DFT results

With r2SCAN, we obtain for a (110) film of Sc2Au3Ag (about 12 Å thick, with Li for the outermost Ag) a density of states within about 0.2 eV of the Fermi level of 0.551 states/eV per atom. With GW (G0W0@r2SCAN), we obtain for ordered In0.25Al0.75N (space group P21) a calculated widest gap near the Fermi level of 4.007 eV and a calculated gap between filled and empty levels of 4.007 eV. With PBEsol, we obtain for a (110) slab of Tl2WCl4Br2 (space group C2/m) (11.4 Å film) a mean distance to the nearest neighbour of 2.570 Å, a distance between the film's outermost nuclei of 8.680 Å and a shortest distance between two atoms of 2.337 Å. With PBEsol, we obtain for a (010) slab of Mg4La2IrRh (space group Amm2) (8.3 Å film) a density of states within about 0.2 eV of the Fermi level of 0.726 states/eV per atom. With N12, we obtain for a zirconium substitutional on tantalum (ZrTa) in Ta2MoMn (space group P4/mmm) (1 in 16) a density of states within about 0.4 eV of the Fermi level of 0.694 states/eV per atom. Calculations on an iridium-for-bismuth substitution (6-fold site) in BiO₂ (space group #2) (substitution level 1/12) with CAM-B3LYP (remark: doubtful) yield a calculated widest gap near the Fermi level of 3.675 eV. When undoped BiO2 (C2/c) is measured, the band gap is 2.0 eV (powder). Calculations on an iridium substitutional on ruthenium (IrRu) in Na4RuH6 (space group R-3c) (1 in 4) with PBEsol yield a substitution energy of 0.13 eV. Calculations on a (11-20) slab of ordered Ba0.5Ca0.5AgZn (space group P-3m1) (7.0 Å film) with r2SCAN+SOC yield a work function of 3.06 eV. Calculations on V substituting for La in fergusonite LaNbO4 (space group C2/c) (1 in 4) with MVS yield a calculated widest gap near the Fermi level of 1.682 eV and a calculated gap between filled and empty levels of 0.492 eV. In experiments on undoped LaNbO4 (monoclinic fergusonite, C2/c), the band gap is 4.35 eV (powder, UV-vis diffuse reflectance). Calculations on S substituting for Cl (12-fold site) in Ba2SrCl6 (space group P-62m) (8.33% S) with r2SCAN yield a net spin moment of the cell of 1 μB and a largest spin moment on one atom of 0.773 μB. With PBEsol, we obtain for a sulfur substitutional on chlorine (SCl) in Sr2HFCl2 (space group P-4m2) (1 in 16) a net spin moment of the cell of 1 μB. Calculations on Zr2VTe6 (space group C2/m) with r2SCAN+rVV10 (remark: doubtful: it includes the strain energy of another functional's geometry) yield a formation energy of -0.83 eV/atom. With HSE06, we obtain for the (10-10) surface of GaAl2C (space group P63/mmc) (5.3 Å film) a calculated band gap of 0.00 eV. Calculations on a neutral calcium vacancy (VCa) in Ca2PtNiN (space group P4/mmm) (30-atom cell) with PBEsol yield a density of states within about 0.4 eV of the Fermi level of 0.412 states/eV per atom. With LAK, we obtain for a zirconium substitutional on aluminum (ZrAl) in γ-titanium monoaluminide (space group P4/mmm) (1 in 16) a density of states within about 0.4 eV of the Fermi level of 0.823 states/eV per atom. With rev-vdW-DF2, we obtain for ScNi2Ag (space group P4/mmm) (remark: doubtful: it includes the strain energy of another functional's geometry) a formation energy of -0.31 eV/atom. With HSE06, we obtain for a zirconium substitutional on titanium (ZrTi) in Ti2TaSn (space group P42/mmc) (1 in 16) (remark: doubtful: it includes the strain energy of another functional's geometry) a substitution energy of -0.01 eV. Calculations on Y4Bi3PS4 (space group I-42m) with HSE06 (remark: doubtful) yield an energy of mixing from YBiS and YPS in the P4/nmm structure of 11.95 meV/atom. With LAK, we obtain for a zinc substitutional on aluminum (ZnAl) in Mg4AlSn (space group P4/mmm) (1 in 4) a density of states within about 0.4 eV of the Fermi level of 0.324 states/eV per atom. With r2SCAN, we obtain for GeSi11 (space group R3) a lattice constant a of 6.657 Å and a lattice constant c of 19.08 Å. With r2SCAN+D3(BJ), we obtain for an isolated sheet of iron germanium telluride (space group P63/mmc) (1 layer) a work function of 4.62 eV. Calculations on a (110) slab of LiC2HO2 (space group P-1) (8.9 Å film) with HISS yield a calculated smallest direct gap of 5.442 eV. With HSE06, we obtain for CaSnGeP2 (space group R3m) a median energy of the optical transitions of 2.984 eV. Calculations on Pt5GaAs (space group P4/mmm) with BEEF-vdW yield a density of states within about 0.4 eV of the Fermi level of 0.232 states/eV per atom.